DFT results

AlIn₃P₄ (R3m) by DFT (PBEsol) => calculated band gap 0.99 eV; vs measured: AlIn3P4 (alloy, P63mc): band gap = 2.05 eV (nanostructure, 300 K, cathodoluminescence)
CoLi₂Cl₄ (Cmmm), +1.6% strain applied along the [100] axis by DFT (PBE) => lowest optical phonon at the zone centre (negative if imaginary) 96.29 cm⁻¹
Mg2ScTa (Pmm2), +0.8% biaxial strain in the (001) plane by DFT (PBE) => density of states within about 0.2 eV of the Fermi level 0.937 states/eV per atom
TeSe₂ (P4₃2₁2) by DFT (PBE) (remark: without LO-TO splitting) => highest zone-center phonon frequency 193 cm-1
SnSi₃C₄ (P4̄3m) by GFN1-xTB (tight binding) => mean electron effective mass 0.52 m_e
BN (F-43m), +2% biaxial strain in the (001) plane by DFT (PBE) (remark: without LO-TO splitting) => highest zone-center phonon frequency 1002 cm-1; vs measured: unstrained BN (zinc blende, F-43m): highest zone-centre phonon = 1055 cm⁻¹ (UV Raman)
VCu₂KSe₄ (Ama2), biaxial ε_∥ = -3%, (100) plane by DFT (PBE) => mean electron effective mass 2.51 m_e
TiTlCsH₆ (P3m1) by DFT (PBE) => volume 17.0 Å³/atom
Pt₃CoZr₄Si₄ (Pm) by DFT (PBE) => mean distance from the Co site to its 4 nearest neighbours 2.407 Å
strontium aluminum niobate (P4/mmm) by DFT (PBEsol) (remark: doubtful) => mean electron effective mass 0.40 m_e
GaCu₄Co₃ (P3m1) by SevenNet-0 (machine-learned potential) => elastic constant C44 27.27 GPa
VFeP2S6 (C2), +2% biaxial strain in the (001) plane, other dimensions held by HSE06 hybrid DFT => net magnetic moment 0.10 μB/atom